{"compound": "trigonal CaSnTeO6", "space_group": "No. 149", "method": "HSE06 hybrid DFT", "mean atomic volume [Å^3/atom]": 13.5}
{"compound": "γ′-Fe3PdN", "method": "r2SCAN meta-GGA", "mean atomic volume [Å^3/atom]": 11.4}
{"compound": "monoclinic InSbTe3", "space_group": "No. 11", "method": "r2SCAN+rVV10", "mean atomic volume [Å^3/atom]": 32.3}
{"compound": "langbeinite-type Ba2Zr2Si3O12", "method": "r2SCAN meta-GGA", "mean atomic volume [Å^3/atom]": 14.5}
{"compound": "hexagonal Zr5Al3", "space_group": "No. 193", "method": "r2SCAN+rVV10", "mean atomic volume [Å^3/atom]": 20.7}
{"compound": "HfCu", "space_group": "P4/nmm", "method": "r2SCAN meta-GGA", "mean atomic volume [Å^3/atom]": 16.6}
{"compound": "D023 hafnium trialuminide", "space_group": "No. 139", "method": "r2SCAN meta-GGA", "mean atomic volume [Å^3/atom]": 16.9}
{"compound": "β-manganese dioxide", "space_group": "No. 136", "method": "r2SCAN+U", "mean atomic volume [Å^3/atom]": 9.2, "experimental value": "volume = 9.21 Å³/atom (diffraction)"}